When In3Al2As2Sb3 [Imm2] is calculated with PET-MAD-S 1.6 (machine-learned potential), the shear modulus (Hill average) is 25.84 GPa, the Young's modulus (Hill average) is 66.49 GPa, the Poisson's ratio (Hill average) is 0.286, the Vickers hardness (empirical estimate) is 3.902 GPa, the longitudinal speed of sound in a polycrystal is 4.121 km/s and the transverse speed of sound in a polycrystal is 2.254 km/s. We ran MACE-MPA-0 (machine-learned potential) on Ga2Al2PNSb2 [P2, no. 3] and found that its elastic Debye temperature is 243.4 K. We ran DFT-PBE on the (001) surface of Pd2Ni3 [Immm, no. 71] (13.5 Å slab) and found that its mean distance to the nearest neighbour is 2.498 Å, its distance between the film's outermost nuclei is 11.89 Å and its shortest distance between two atoms is 2.418 Å. We ran DFT-r2SCAN on the (100) surface of La2Sb [I4/mmm, no. 139] (9.3 Å slab) (remark: doubtful: it includes the strain energy of another functional's geometry) and found that its surface energy is 0.84 J/m2. When the (11-20) surface of alumina [R-3, no. 148] (7.2 Å slab) is calculated with HSE06@PBE, the theoretical band gap is 5.25 eV. Measurements on bulk Al2O3 (α, R-3c) find a band gap of 8.8 eV (direct). When a W atom occupying a Nb lattice site (W_{Nb}) in SbNbS4 [P-6m2, no. 187] (25% W substitution) is calculated with PBE+D3(BJ) (remark: doubtful), the density of states within about 0.4 eV of the Fermi level is 0.479 states/eV per atom. We ran DFT (LDA) on a neutral K-on-Lu antisite (K_{Lu}) in potassium lutetium tetrafluoride [R-3m, no. 166] (cell size N_atoms = 24) and found that its net spin moment of the cell is 1.997 μB and its largest spin moment on one atom is 0.222 μB. We ran HSEsol on a free-standing 2D crystal of tungsten disulfide [P6_3/mmc, no. 194] (1 layer thick) and found that its ionization energy is 6.10 eV. Experimentally, WS2 (R3m) has an ionisation energy of 5.74 eV (film, 1 layer). We ran PW91 on Ba6SiGeI4 [Fdd2] and found that its theoretical band gap is 0.62 eV. When the (100) surface of tetragonal hafnium oxide (10.7 Å slab) is calculated with DFT-PBE, the electron affinity is 1.86 eV. Measurements on HfO2 (phase not stated) find an electron affinity of 2.7 eV. We ran DFT-PBE on a Sb atom occupying a Se lattice site (Sb_{Se}) in WVS2Se2 [P-6m2, no. 187] (1 in every 8 substituted) (remark: doubtful) and found that its net spin moment of the cell is 2.376 μB. We ran DFT-PBEsol on the (0001) surface of low quartz (silica) (9.1 Å slab) and found that its electron affinity is 4.69 eV. In the lab, SiO2 (amorphous) shows an electron affinity of 0.9 eV (298 K).